Crystal & Space group & Case & Functional & Remark & Result & measured \\
\hline
kesterite copper zinc germanium sulfide & I$\bar{4}$ & - & BLYP & - & formation energy -0.5 eV per atom & - \\
tetragonal NaYTe$_4$O$_{10}$ & P4$_2$/nbc & - & DFT (PBEsol) & - & formation energy -1.6 eV per atom & - \\
AlB2-type HfB$_2$ & P6/mmm & - & vdW-DF2 & - & volume 10 Å³ per atom & volume 9.90 Å³/atom (diffraction) \\
AlB2-type MgB2 & P6/mmm & - & MS2 & - & lattice constant a 3.066 Å; lattice constant c 3.486 Å & a = 3.084, c = 3.526 Å (polycrystal, undoped Fe-sheathed tape, minor MgO, XRD) \\
orthorhombic RuGa$_2$ & Fddd & - & MACE-MPA-0 (a learned potential that was trained on PBE), at its own relaxed structure and not DFT's & - & volume 14 Å³ per atom & - \\
monoclinic Mg$_7$Si$_4$O$_{14}$(OH)$_2$ & C2 & - & HSE06+D3 & - & computed least direct gap 6.65 eV & - \\
zinc-blende BeS & - & - & vdW-DF-cx & - & formation energy -1.2 eV per atom & formation enthalpy -56.1 kcal/mol, or -1.22 eV/atom (sphalerite, powder) \\
α-WCl$_6$ & - & - & r2SCAN0 & - & lattice constant a 6.292 Å; lattice constant c 17.238 Å & a = 6.088, c = 16.68 Å (α) \\
tetragonal Tl$_2$CdSnSe$_4$ & I-42m & - & HSE06+D3 & - & computed least direct gap 0.94 eV & band gap 1.39 eV (optical) \\
orthorhombic RhGe & Pnma & geometry optimized with r2SCAN & RPA & - & cohesive energy 5.29 eV per atom & - \\
Bi2Ga4O9 & Pbam & - & DFT (r2SCAN) & - & formation energy -1.8 eV per atom & - \\
rock-salt NaF & Fm-3m & - & rVV10 & - & computed band gap 6.0 eV & band gap 12.0 eV (298 K, approximate value) \\
TlInP2Se6 & P-1 & - & r2SCAN+rVV10 & - & formation energy -0.4 eV per atom & - \\
rock-salt CaSe & Fm-3m & - & RPBE & - & electronic permittivity 5.43 & electronic permittivity 5.04 (rock-salt) \\
scheelite-type SrMoO$_4$ & - & - & optB88-vdW & - & lattice constant a 5.420 Å; lattice constant c 12.040 Å & a = 5.36, c = 11.94 Å (scheelite) \\
orthorhombic Sb2Se3 & Pnma & - & vdW-DF2 & without LO-TO splitting & highest zone-center phonon frequency 200 cm⁻¹ & highest zone-centre phonon 213.3 cm⁻¹ (orthorhombic Pbnm, single crystal, Raman spectroscopy) \\
Pd2Si & P-62m & - & RPBE & - & net magnetic moment 0.0 μB per atom & - \\
Ca(OH)2 & P-3m1 & - & DFT (PBE) & - & volume 11 Å³ per atom & volume 10.96 Å³/atom (diffraction) \\
delta-Y$_2$S$_3$ & - & - & HSE06+D3 & - & volume 23 Å³ per atom & volume 23.57 Å³/atom (293 K, diffraction) \\
zinc-blende CdS & - & - & r2SCAN+D4 & - & computed band gap 1.6 eV & band gap 2.42 eV (sphalerite, 298 K) \\
defect chalcopyrite ZnGa$_2$S$_4$ & - & - & RPBE & - & formation energy -0.7 eV per atom & - \\
spinel ZnCr$_2$S$_4$ & Fd-3m & - & DFT (PBEsol) & - & elastic constant C33 143 GPa; elastic constant C44 43.1 GPa; elastic constant C66 43.1 GPa & - \\
tetragonal Nd$_{10}$OSe$_{14}$ & I4$_1$/acd & - & MS2 & - & lattice constant a 15.599 Å; lattice constant c 20.622 Å & a = 15.598, c = 20.629 Å (293 K, diffraction) \\
zinc-blende GaAs & F-43m & on the r2SCAN structure & QSGW with the vertex & - & computed least direct gap 1.60 eV & band gap 1.4 eV (300 K) \\